DFT results

formula	space group	case	theory	remark	result	experimental value
Zr₄LiAlC₂	No. 187	-	DFT (PBEsol)	-	DOS within ~0.2 eV of E_F 0.620 states/eV per atom	-
Ni4Si3Ge	Pm	-	DFT (LDA)	-	DOS within ~0.2 eV of E_F 0.274 states/eV per atom	-
BPS4	I222	+1.2% biaxial strain in the (001) plane	rev-vdW-DF2	without LO-TO splitting	highest optical phonon frequency at Γ 704 cm-1	-
bismuth disulfide (BiS₂)	No. 12	-1% biaxial strain in the (001) plane	PBE+D3(BJ)	-	lattice parameter a 15.64 Å; cell length b 3.957 Å; lattice constant c 11.21 Å; D_calc 6.596 g cm⁻³; avg. NN distance r_NN 2.468 Å; shortest S–neighbor distance in the first coordination shell 2.050 Å	-
SnGe₂SiO₈	No. 6	-1.5% uniaxial strain along [010]	rSCAN	-	calculated E_gap 2.56 eV	-
Ta₃VO₁₀	No. 6	+0.75% biaxial strain in the (100) plane	PET-MAD-S 1.6 (machine-learned potential)	without LO-TO splitting	highest optical phonon frequency at Γ 958 cm-1	-
YAl₄N₅	No. 139	-	DFT (PBEsol)	-	CBM effective mass 0.17 mₑ	-
Co₂SbAsS₂	No. 4	-	PET-MAD-S 1.6 (machine-learned potential)	-	mean atomic volume 15.6 Å³ per atom	-
La₂PbSnO₆	No. 87	-	MACE-MPA-0 (machine-learned potential)	-	lowest zone-centre optic mode frequency (negative when imaginary) -218.2 cm-1	-
PdCoGeSi	No. 6	-	SevenNet-0 (machine-learned potential)	without LO-TO splitting	highest optical phonon frequency at Γ 378 cm-1	-
SnGeSeTe	-	sheet, -0.8% uniaxial strain along a shortest lattice vector	rSCAN	doubtful	CBM depth below vacuum 3.36 eV	-
CsNaTe	No. 129	-	PBE0@PBE	-	calculated E_g^dir 3.473 eV	-
WMo₃Te₈	No. 25	-0.8% biaxial strain in the (010) plane	rev-vdW-DF2	-	mean atomic volume 25.1 Å³ per atom	-
ZrSSe	-	2D sheet, on the lattice of PtSSe	WC	doubtful	CBM depth below vacuum 5.40 eV	-
Sn₃Si₄C₅Ge₂	No. 8	at 4.5 GPa	SCAN	-	calculated E_gap 0.00 eV	-
Cd4SSe2Te	Pm	+1% biaxial strain in the (001) plane	DFT (LDA)	-	mean atomic volume 28.4 Å³ per atom	-
Cu₂ZnSnSSe₃	No. 8	+3% biaxial strain in the (001) plane, other dimensions held	DFT (PBEsol)	-	avg. NN distance r_NN 2.393 Å; shortest Sn–neighbor distance in the first coordination shell 2.520 Å; distance from tin to the furthest atom in its first coordination sphere 2.624 Å	-
Ru2Si	Pnma	-	DFT (r2SCAN)	-	mean atomic volume 13.0 Å³ per atom	-
MnP-type tungsten phosphide	-	+1% uniaxial strain along [100]	PET-MAD-S 1.6 (machine-learned potential)	-	mean atomic volume 14.6 Å³ per atom	unstrained WP (Pnma): volume = 14.39 Å³/atom (diffraction)
NaBiH₆	No. 148	-0.75% biaxial strain in the (0001) plane	MACE-MPA-0 (machine-learned potential)	-	mean atomic volume 14.4 Å³ per atom	-
IrRh2Al3	Cmmm	-	DFT (PBE)	-	lattice parameter a 4.254 Å; cell length b 12.76 Å; lattice constant c 3.004 Å; D_calc 9.759 g cm⁻³; avg. NN distance r_NN 2.597 Å	-
LiAgB₂Ge₂	No. 164	-	revPBE	doubtful: it includes the strain energy of another functional's geometry	enthalpy of formation 0.30 eV/atom	-
In3GaTe4	-	sheet, +3% biaxial strain in its plane	PBE+D3(BJ)	-	CBM depth below vacuum 4.48 eV	-
W₃VS₇Se	No. 156	-	PBE+D3(BJ)	-	lattice parameter a 3.167 Å; lattice constant c 24.07 Å; D_calc 7.194 g cm⁻³; avg. NN distance r_NN 2.402 Å; shortest S–neighbor distance in the first coordination shell 2.347 Å; distance from sulfur to the furthest atom in its first coordination sphere 2.409 Å	-